Calculated properties

Crystal  Symmetry  Case  Functional  Remark  Result  measured
Na2BeSiSe4  C2  -  r2SCAN meta-GGA  -  net magnetic moment 0.00 μB/atom  -
rhombohedral FeNi3Si4  R3, rhombohedral  -  r2SCAN meta-GGA  -  largest atomic moment 0.73 μB; magnetisation 0.00 T; size of the spin polarisation at Fermi level 0.00 %; lead of parallel spins over the best other order -5 meV per magnetic atom  -
hexagonal Re3B4(20-21) surface  P63/mmc, hexagonal  -  r2SCAN meta-GGA  -  surface energy 2.68 J/m2  -
tetragonal Zn2SnS4(112) surface  I-4, tetragonal  -  r2SCAN meta-GGA  -  surface energy 0.56 J/m2  -
AgCuZnSiTe4  I-4  -  HSE06 hybrid DFT  -  formation energy -0.29 eV/atom  -
monoclinic TiAsTe4  Cm, monoclinic  -  r2SCAN+D4  -  density 6.28 g/cm³; states at Fermi level 0.016 per eV per atom  -
NiPt6Zn2  C2/m  -  r2SCAN meta-GGA  -  largest atomic moment 1.14 μB; magnetisation 0.00 T; size of the spin polarisation at Fermi level 0.00 %; lead of parallel spins over the best other order -10 meV per magnetic atom  -
β-Zn3(PO4)2  P21/c  -  HSEsol  -  net magnetic moment 0.00 μB/atom  -
orthorhombic LuYAl2O6  Pmn21, orthorhombic  -  r2SCAN meta-GGA  -  hole self-trapping energy 0.52 eV; depth of the self-trapped hole's level 1.58 eV  -
natroxalate (Na2C2O4)  -  -  r2SCAN+rVV10  -  volume 11.4 Å³/atom  volume 11.92 Å³/atom (295 K, diffraction)
SrCa2Te2I2  R-3m  Na on Sr's site  r2SCAN+rVV10, against HSE06's band edges  -  defect's acceptor level, above the valence-band top 0.40 eV; defect's deepest level, from the nearer band edge 0.40 eV; peak of the defect's emission 2.31 eV; defect's classical barrier to capture 4.91 eV  -
triclinic Fe2CoB3(120) surface  P-1, triclinic  -  r2SCAN meta-GGA  -  surface energy 2.10 J/m2  -
hexagonal HfInB  P-6m2, hexagonal  -  r2SCAN meta-GGA  -  formation energy -0.61 eV/atom  -
Gd4V3O4Se5  R-3m  -  r2SCAN meta-GGA  -  volume 18.4 Å³/atom  -
triclinic TcSi23O44(BO3)  P1, triclinic  -  r2SCAN meta-GGA  the magnetic order is undecided  net magnetic moment 0.06 μB/atom  -
keatite (SiO2)  P43212  (102) surface  r2SCAN meta-GGA  -  surface energy 1.80 J/m2  SiO2 (amorphous): mean surface energy 0.259 J/m² (296 K, heat of solution)
monoclinic ZrTeO4  P21/c, monoclinic  -  r2SCAN meta-GGA  -  electronic permittivity by r2SCAN 4.88  -
monoclinic BaV(PO4)2  C2/m, monoclinic  -  r2SCAN+U  -  formation energy -2.81 eV/atom  -
cubic Ti2MnFe  Fm-3m, cubic  -  r2SCAN meta-GGA  -  bulk modulus 53 GPa  -
rhombohedral TiBr2  R3m, rhombohedral  -  rev-vdW-DF2  -  density 5.08 g/cm³  TiBr2 (CdI2 type, P-3m1): density 4.66 g/cm³ (X-ray diffraction)
PbSi3C4  P-43m  -  r2SCAN meta-GGA  -  net magnetic moment 0.00 μB/atom  -
tetragonal LiAl5Te4  I-4, tetragonal  neutral Al vacancy defect (v(Al))  r2SCAN+rVV10  -  change of the net moment by a vacancy 0.00 μB  -
triclinic NiIn3V4O16  P-1, triclinic  -  r2SCAN+U  -  volume 12.9 Å³/atom  -
monoclinic CrWO6  P21/c, monoclinic  -  HSE06 hybrid DFT  -  theoretical band gap 3.40 eV  -
cubic SrMnO3  Pm-3m, cubic  ion: H, by: interstitial, directions: 1  r2SCAN+U (on a learned potential's structures, which DFT didn't relax again where its forces were small, with any size correction from that potential's own relaxations)  -  migration barrier for interstitial H along the easiest path 0.24 eV  -
trigonal Hf2AsN2  P-3m1, trigonal  -  r2SCAN meta-GGA  -  net magnetic moment 0.00 μB/atom  -
orthorhombic Ba2PdGeSi2(111) surface  Pmm2, orthorhombic  sites: 2  RPA, on RPBE's structures  -  adsorption energy of CO in the RPA -0.71 eV  -
orthorhombic InTe3  Cmcm, orthorhombic  -  r2SCAN+rVV10  -  formation energy -0.19 eV/atom  -
trigonal NiAg2In6  P-3m1, trigonal  -  DFT (PBEsol)  -  volume 21.9 Å³/atom  -
tetragonal Ti2PdPb  P4/nmm, tetragonal  -  r2SCAN meta-GGA  -  density 8.42 g/cm³; cohesive energy 4.31 eV/atom; states at Fermi level 0.817 per eV per atom  -
tetragonal Sr4MgTe5  I4, tetragonal  -  HSE06 hybrid DFT  -  theoretical band gap 2.59 eV  -
hexagonal Zr4InC2(10-11) surface  P63/mmc, hexagonal  -  r2SCAN meta-GGA  -  work function 3.56 eV  -